First-principles data

MACE-MPA-0 (machine-learned potential) predicts that MoPd in Pmma has a mean atomic volume of 15.3 Å3/atom.

HSE06 gives Ca4AsSbO in I4mm a mean atomic volume of 24.4 Å3/atom.

AM05+U gives Ir2 Nd1 in No. 227 a mean atomic volume of 18.2 Å3/atom. Experimentally, Ir2 Nd1 (Fd-3m) has a volume of 18.33 Å³/atom (diffraction).

PBEsol predicts that Rb4AuI3 in Cmmm has a mean atomic volume of 46.7 Å3/atom.

r2SCAN predicts that ordered Ge0.75Sn0.25 in No. 156 has a mean atomic volume of 25.8 Å3/atom.

r2SCAN predicts that aluminum antimonate (AlSbO4) in No. 13 has a mean atomic volume of 10.0 Å3/atom.

r2SCAN+SOC gives As2 K1 Ta1 in No. 122 ((001) biaxial strain, ε = +0.8%) a mean atomic volume of 33.7 Å3/atom.

r2SCAN+rVV10 gives Se2 Ta1 Te2 W1 in No. 156 ((0001) biaxial strain, ε = -0.5%) a mean atomic volume of 23.8 Å3/atom.

PET-OMat-S (machine-learned potential) gives Al1 Cu1 Y2 in No. 225 a mean atomic volume of 22.7 Å3/atom.

MS1 predicts that Ga2 In1 P3 in No. 119 ((001) biaxial strain, ε = -1.2%) has a mean atomic volume of 21.9 Å3/atom.

MACE-MPA-0 (machine-learned potential) predicts that Mg1 O6 Ru1 Si2 in No. 12 has a mean atomic volume of 11.3 Å3/atom.

BLYP predicts that Ca1 Lu1 S1 Se1 in No. 160 has a mean atomic volume of 23.6 Å3/atom.

r2SCAN predicts that La2 O2 P1 Pd2 Sb1 in No. 99 has a mean atomic volume of 19.3 Å3/atom.

optB88-vdW predicts that LiCaP in P-62m has a mean atomic volume of 19.5 Å3/atom.

MACE-MPA-0 (machine-learned potential) predicts that Ag1 Mo1 Zr2 in No. 123 has a mean atomic volume of 19.5 Å3/atom.

PBEsol predicts that S1 Sb1 Te1 in No. 2 has a mean atomic volume of 27.9 Å3/atom.